Simulation summary

* SrZn2Ge2 (space group No. 139), pressurized to 1 GPa: r2SCAN+D3(BJ) calculated band gap 0.00 eV; vs experiment: SrZn2Ge2 (I4/mmm) at ambient pressure: band gap 0 eV (metallic, no gap)
* CuGa (space group No. 221): DFT-PBEsol calculated band gap 0.00 eV
* WS2 (space group P63/mmc), -2% biaxial strain in the (0001) plane: DFT-HSE06 calculated band gap 1.45 eV; vs experiment: unstrained WS2 (2H, P63/mmc): band gap 1.35 eV (bulk)
* MgSc2O4 (space group No. 227): B3LYP calculated band gap 5.98 eV
* NbMoCo4 (space group No. 216), -3.6% equibiaxial strain in (001): MS2 calculated band gap 0.00 eV
* ZrTaNb4N6 (space group No. 156), pressurized to 20 GPa: DFT-PBE calculated band gap 0.00 eV
* rhombohedral silver bismuth selenide (space group No. 166): HSE06@PBE calculated band gap 0.73 eV; vs experiment: AgBiSe2 (P-3m1): band gap 0.6 eV (at an unstated temperature)
* SnBr2 (tin(II) bromide) (space group No. 62): PBE0@PBE calculated band gap 4.14 eV; vs experiment: band gap 3.4 eV